DFT results

Q: What does DFT-PBEsol give for a slab model of the (110) surface of NiFeBeSi (roughly 8 Å in thickness, outermost Be sites occupied by Mg) (remark: doubtful)?
A: The largest spin moment on one atom is 0.829 μB.

Q: What does DFT (LDA) give for Se_{S} in potassium iron disulfide (space group C2/c, monoclinic) (1/16 substitution)?
A: The largest spin moment on one atom is 2.529 μB.

When Sn2Co3S2 (R-3m) is measured, the ordered moment is 0.3 μB (rhombohedral shandite, for Co, earlier transport measurements as cited).
Task: estimate the DFT-PBEsol result for shandite Sn2Co3S2.
Answer: largest spin moment on one atom 0.335 μB

Q: What does r2SCAN+D3(BJ) give for Al_{i}^{0} in wurtzite aluminium nitride (biaxially strained by +1% in the (0001) plane, cell of 36 atoms)?
A: The largest spin moment on one atom is 0.044 μB.

Experimentally, MnS (α, Fm-3m) has an ordered moment of 5 μB (for Mn, 4.2 K).
Task: estimate the DFT-PBEsol result for manganous sulfide (space group R-3m, rhombohedral).
Answer: largest spin moment on one atom 4.038 μB

Q: What does DFT-r2SCAN give for Ni3ZnO4 (space group Pm-3m, cubic) (remark: not the ground state)?
A: The largest spin moment on one atom is 1.702 μB.

Task: estimate the SCAN result for VInB2O6 (space group R-3).
Answer: largest spin moment on one atom 1.848 μB

Q: What does DFT-r2SCAN give for Fe_{S}^{0} in arsenopyrite (iron arsenide sulfide) (supercell size: 36 atoms)?
A: The largest spin moment on one atom is 2.665 μB.

Q: What does DFT-HSE06 give for the (100) surface of FeTa2O6 (space group P42/mnm) (7.2 Å film)?
A: The largest spin moment on one atom is 3.700 μB.

Q: What does DFT-PBEsol give for Mn2Na6C2AsPO14 (space group Pm, monoclinic)?
A: The largest spin moment on one atom is 4.365 μB and the energy of mixing from Na3MnCPO7 and Na3MnCAsO7 in the P21/m structure is 1.780 meV/atom.

Q: What does RPBE give for the (11-20) surface of sodium ferrite (space group R-3m, rhombohedral) (4.3 Å thin film)?
A: The largest spin moment on one atom is 2.661 μB.

Task: estimate the DFT-PBEsol result for the (1 0 0) surface of orthorhombic calcium manganese oxide (5.3 Å thin film) (remark: not the ground state).
Answer: largest spin moment on one atom 2.179 μB